Calculated properties

PET-OMAD-S (machine-learned potential) predicts that ScAlO3 in R32 has a cell volume per atom of 10.0 Å³/atom. As measured, ScAlO3 (Pnma) has a volume of 9.30 Å³/atom (293 K, diffraction).
r²SCAN predicts that orthorhombic Mg₂ZnSSe₂ in Imm2 has a calculated band gap of 2.85 eV.
GGA-PBEsol predicts that orthorhombic BAl₂InN₃P in Amm2 has an energy of mixing ΔE_mix (reference states: BAl₃N₃P and BIn₃N₃P, both in space group Amm2) of -15.13 meV/atom.
HSE gives MnCoRuSn in Pmmm a total magnetic moment per atom of 1.32 Bohr magnetons per atom.
r²SCAN predicts that tetragonal GaAl₄N₂As₃ in I4̄m2 has a lowest ω_opt(Γ) (< 0 if imaginary) of 72.34 cm-1.
r²SCAN predicts that trigonal strontium disilicide in P3̄m1 has a basal-plane resistivity scaling figure of merit (ρ0λ) of 35.03 10⁻¹⁶ Ω m², a c-axis resistivity–mean free path product of 56.53 10⁻¹⁶ Ω m² and an energy per atom referenced to the I41/amd structure of -5.58 meV/atom.
rev-vdW-DF2 predicts that tetragonal CaAuMgSi₂ in I4̄m2 has an elastic constant C33 of 158.5 GPa, an elastic constant C44 of 51.88 GPa, a Poisson's ratio (Voigt–Reuss–Hill average) of 0.247, a longitudinal wave velocity of the polycrystalline aggregate of 5.017 km/s, a transverse sound velocity vt of the polycrystalline aggregate of 2.907 km/s and a Debye temperature derived from elastic moduli of 358.1 K.
SCAN+rVV10 predicts that tetragonal CsLiOsO₄ in I4̄ (remark: doubtful: it includes the strain energy of another functional's geometry) has a ΔEf of -1.48 eV/atom.
HSE gives tetragonal MnIrCu₂ in I4/mmm a lowest ω_opt(Γ) (< 0 if imaginary) of 143.6 cm-1.
HSE12s gives BaLaZn4 in P6/mmm a calculated band gap of 0.00 eV.
HSE predicts that orthorhombic Ba₂Tl₂O₅ in Ima2 (+2.4% biaxial strain in (001), no Poisson relaxation) has a calculated band gap of 0.00 eV.
HSE gives monoclinic Ca₄Pt in P2/m (remark: without LO-TO splitting) a top zone-centre optical mode of 198 cm-1.